Calculated properties

formula; space group; case; expt.; functional; remark; result
SrCN2; R-3m, no. 166; -; -; DFT-LDA; doubtful; density of states within about 0.2 eV of the Fermi energy 0.256 states/eV per atom
TaNbO5; Pm; -1% uniaxial strain along [001]; -; HSEsol; -; calculated Eg 3.37 eV
cubic Na3Bi; -; -; -; PET-OMat-S (machine-learned potential); -; "Hill shear modulus 7.61 GPa; isotropic Young's modulus in the Voigt–Reuss–Hill (VRH) scheme 20.11 GPa; elastic stiffness c11 20.69 GPa; elastic stiffness c12 17.83 GPa; elastic stiffness c44 19.07 GPa; ν_VRH 0.322"
wurtzite AlP; -; -; AlP (phase not stated): band gap 2.45 eV (approximate); GW (G₀W₀@PBE); -; calculated Eg 2.75 eV
ordered In0.875Ga0.125As0.125Sb0.875; R3m, no. 160; +2.4% [0001] uniaxial strain; -; DFT (PBE); -; "E_strain 4.007 meV atom⁻¹; applied uniaxial stress (σ > 0 for tension) 1.544 GPa"
α-Sn; -; -0.8% [001] uniaxial strain; unstrained Sn (Fd-3m): volume 34.19 Å³/atom (diffraction); GFN1-xTB (tight binding); -; volume per atom 34.4 Å³/atom
zinc-blende NbN; F-43m, no. 216; -; NbN (hexagonal): density 8.43 g/cm³; DFT-LDA; -; "volumetric mass density 6.953 g/cm³; average nearest-neighbor distance ⟨dNN⟩ 2.024 Å; a 4.674 Å; shortest Nb–X distance (X any atom) 2.024 Å"
ordered Sc0.5In0.5N; P4/mmm, no. 123; uniaxial [110] strain of +1%, laterally clamped; -; PET-MAD-S 1.6 (machine-learned potential); -; "E_strain 1.189 meV atom⁻¹; applied uniaxial stress (σ > 0 for tension) 3.151 GPa"
ZrPtSe2Te2; -; freestanding sheet; -; WC; doubtful; IP 4.79 eV
TaNb2C3; R32, no. 155; +1.5% [0001] uniaxial strain; -; DFT (PBEsol); -; "a 5.225 Å; lattice parameter c 8.707 Å; volumetric mass density 9.747 g/cm³; average nearest-neighbor distance ⟨dNN⟩ 2.263 Å; shortest Nb–neighbor distance in the first coordination shell 2.263 Å; longest Nb–neighbour distance in the first coordination sphere 2.274 Å"
Pt6GeSi2; P-6, no. 174; -; -; r2SCAN meta-GGA; -; density of states within about 0.2 eV of the Fermi energy 0.196 states/eV per atom
FeNi3B4; Cm, no. 8; -; -; PW91; -; total magnetic moment per atom 0.06 Bohr magnetons per atom